Computed values

Compound; Space group; Case; Theory; Volume [Å³/atom]; lab value
InPt₄Y; F-43m; -; HSE06 hybrid DFT; 18.1; -
Ag₃BaLu₂; P4/mmm; -; mBEEF; 25.2; -
AgAlTe2O8; C2/m; -; r2SCAN meta-GGA; 13.9; -
C₃GeSi; R-3m; -; r2SCAN+rVV10; 10.3; -
CaBi2SnO6; R3; -0.5% uniaxial strain along [11-20]; HSE06 hybrid DFT; 15.0; -
NaLi2N9; C2/m; -; vdW-DF2; 12.3; -
BaHf₂LaO₆; P4/mmm; -; r2SCAN meta-GGA; 14.3; -
ordered TaZr₀.₅Ti₀.₅Si; C2/m; -; r2SCAN meta-GGA; 16.6; -
AuHf₂W; P4/mmm; -; r2SCAN meta-GGA; 18.8; -
PdSi₂Ta₂; Immm; -; HSE06 hybrid DFT; 15.0; -
ordered Mg₀.₂Zn₀.₈Se₀.₆Te₀.₄; R3m; under biaxial strain of +2% in the (0001) plane; DFT (PBEsol); 26.1; -
ScInZr2B4; Cmmm; -; HSE06 hybrid DFT; 14.7; -
ordered PbGe₀.₅Sn₀.₅; Pmm2; at 4.5 GPa; r2SCAN+rVV10+SOC; 31.5; -
AlCaNi₃Zn; P2/m; uniaxial strain ε = -0.5% along [100]; r2SCAN meta-GGA; 14.7; -
AgCa₂; I4/mcm; -; r2SCAN+SOC; 31.0; -
HgCd3S2Te2; P3m1; -; HSE06 hybrid DFT; 30.3; -
MgNi2Al; Fm-3m; -; AM05; 12.6; -
ordered Mg₀.₅Zn₀.₅O; P-4m2; under biaxial strain of -2% in the (001) plane; rigid-ion Morse (force field); 11.8; -
InSSc₂; R-3m; -; r2SCAN+rVV10; 20.7; -
Bi₂Cs₂Ga₂O; C2/m; -; r2SCAN meta-GGA; 32.5; -
alpha-titanium; -; uniaxial strain ε = +1% along [0001]; DFT (PBEsol); 16.8; unstrained Ti (P63/mmc): volume = 17.66 Å³/atom (diffraction)
Cd₂O₈Sn₃; C2/m; at 6 GPa; DFT (PBEsol); 12.9; -
antimony telluride (Sb₂Te₃); C2/m; -; r2SCAN+D4; 33.1; Sb2Te3 (R-3m): volume = 31.24 Å³/atom (diffraction)
CGaTa₂; R3m; -; DFT (PBEsol); 14.0; -
L12 Co₃Ta; -; under biaxial strain of +2.4% in the (111) plane; r2SCAN meta-GGA; 12.1; unstrained Co3Ta (Pm-3m): volume = 12.36 Å³/atom (diffraction)
CdPt₃; Pm-3m; under biaxial strain of -0.8% in the (001) plane; DFT (PBEsol); 15.7; -
Cs2MoO2S2; C2/c; -2.4% biaxial strain in the (001) plane; vdW-DF; 28.9; -
Cu₂GeS₂Se; Imm2; under biaxial strain of -1% in the (001) plane; DFT (PBEsol); 18.8; -
AlNSc₂; P6₃/mmc; -; r2SCAN meta-GGA; 16.1; -
TaNb2W2Ti; Cmmm; -; PET-OMAD-S (machine-learned potential); 16.7; -
platinum manganese (MnPt); Pmma; -; DFT (PBEsol); 13.8; MnPt (P4/mmm): volume = 14.66 Å³/atom (diffraction)
ordered SrZn₀.₅Cd₀.₅OTe; Cm; -; HSE06 hybrid DFT; 25.1; -